| Compound | Symmetry | Case | experiment | Functional | Remark | Result |
|---|---|---|---|---|---|---|
| willemite-II silicon nitride | I-43d | - | Si3N4 (β, P63/m): density 3200 kg/m³ | PBEsol | - | density 3.465 g/cm^3; ⟨d_NN⟩ 1.747 angstrom; a-axis length 6.455 angstrom; minimum distance from Si to any other atom 1.747 angstrom |
| trigonal Pb2CGe | P3m1 | - | - | PBEsol | - | density 8.492 g/cm^3; ⟨d_NN⟩ 2.438 angstrom; a-axis length 4.042 angstrom; c 13.79 angstrom; mean distance between the Pb site and its first-shell neighbors 2.477 angstrom |
| trigonal titanium disulfide | P-3m1 | under uniaxial strain of -2.4% in the [1-100] direction | - | LDA | - | density of electronic states g(E) within roughly 0.2 eV on either side of the Fermi level 0.219 states/eV per atom; average Fermi velocity 4.233 10⁵ m/s; total energy per atom referenced to zero strain 5.115 meV atom⁻¹; uniaxial tensile stress (negative in compression) -3.897 GPa |
| trigonal TaTi2C2Si | P3m1 | - | - | PBEsol | - | calculated bandgap energy 0.0 eV |
| cubic Na3SbO3 | I-43m | pressurized to 3 GPa | - | HSE06@PBE | - | calculated lowest direct bandgap 4.089 eV |
| tetragonal barium titanate | P4mm | biaxially strained by +1% in the (110) plane | unstrained BaTiO3 (P4mm): highest zone-centre phonon 515 cm⁻¹ (single crystal, Raman) | rigid-ion Morse (force field) | without LO-TO splitting | maximum zone-center phonon frequency (no LO-TO splitting) 641 cm^-1 |
| InGa5S6 | Cm | - | - | PBE+D3(BJ) | - | calculated bandgap energy 1.4 eV |
| cubic strontium hafnate | Pm-3m | - | - | PBE | - | electron band mass 0.49 m₀ |
| ordered In0.5Ga0.5S0.5Se0.5 | - | 2D sheet, +2% uniaxial strain along the shortest lattice vector, other dimensions fixed | - | PBE | doubtful | ionization potential (IP) 6.0 eV |
| tetragonal Co4NiAl5 | P4/m | - | - | SevenNet-0 (machine-learned potential) | without LO-TO splitting | maximum zone-center phonon frequency (no LO-TO splitting) 336 cm^-1 |
| NdYAu2Bi4 | P4mm | - | - | PBEsol | - | magnetization M 0.4 μB per atom |
| monoclinic Hf3Co2Cu2Sn4 | C2/m | - | - | PBE | - | maximum spin magnetic moment on a single atom 0.340 Bohr magnetons |
| rhombohedral potassium niobate | - | - | - | PBE | - | modulus of rigidity (Hill average) 29.52 GPa; E_VRH 80.55 GPa; Poisson's ratio (Hill) 0.364; longitudinal sound speed in the polycrystalline material 5.571 km s⁻¹; speed of sound (shear waves, polycrystal) 2.575 km s⁻¹; θ_D^el 363.4 K |
| T′-phase lanthanum cuprate | - | pressurized to 2 GPa | La2CuO4 (Cmce) at ambient pressure: density 7.03 g/cm³ (single crystal, annealed in N2); La2CuO4 (K2NiF4 type, I4/mmm) at ambient pressure: a = 3.77, c = 13.25 Å | PBE | - | a-axis length 4.003 angstrom; c 12.59 angstrom; density 6.670 g/cm^3; ⟨d_NN⟩ 2.214 angstrom |
| orthorhombic Ta3W2N5 | Amm2 | at the lattice parameters of Ta3Nb2N5 | - | r²SCAN | - | ⟨d_NN⟩ 2.225 angstrom; average distance from the W site to its 6 nearest neighbors 2.221 angstrom |
| CdI2-type tin diselenide | - | under uniaxial strain of +1% in the [11-20] direction | unstrained SnSe2 (P-3m1): volume 25.74 Å³/atom (diffraction) | PBE+D3(BJ) | - | cell volume per atom 26 Å3/atom |
| gallium selenide | - | 2D sheet | - | LDA | - | electron band mass 0.15 m₀ |
| Bi3Te2O | P-3m1 | - | - | PBE+D3(BJ) | - | density of electronic states g(E) within roughly 0.4 eV on either side of the Fermi level 0.337 states/eV per atom; modulus of rigidity (Hill average) 15.23 GPa; E_VRH 41.64 GPa; elastic modulus C11 78.51 GPa; elastic modulus C12 57.38 GPa; elastic modulus C13 30.50 GPa |
| trigonal Ga2CS | P3m1 | biaxially strained by +3.6% in the (10-10) plane | - | GW (G0W0@PBE) | - | calculated lowest direct bandgap 1.593 eV |
| rhombohedral ordered PbS0.4Se0.2Te0.4 | R3m | - | - | rSCAN | - | calculated bandgap energy 0.9 eV |
| InB3N2P2 | Imm2 | - | - | PBE+D3(BJ) | - | density 3.446 g/cm^3; ⟨d_NN⟩ 1.715 angstrom; a-axis length 3.062 angstrom; b 13.50 angstrom; c 5.529 angstrom; average distance from the In site to its 3 nearest neighbors 2.059 angstrom |
| B2 NiGa | - | biaxially strained by -1% in the (110) plane | - | revTPSS | - | density of electronic states g(E) within roughly 0.2 eV on either side of the Fermi level 0.412 states/eV per atom; average Fermi velocity 7.481 10⁵ m/s; total energy per atom referenced to zero strain 2.516 meV atom⁻¹; direction-averaged in-plane stress σ_ip (positive for tension) -3.267 GPa |
| orthorhombic Pt4Pd2Si3 | Amm2 | +3.38% shear, axes [010] and [100] | - | PBE | - | calculated bandgap energy 0.0 eV |
| orthorhombic germanium monosulfide | - | - | volume 20.48 Å³/atom (diffraction) | rev-vdW-DF2 | - | cell volume per atom 21 Å3/atom |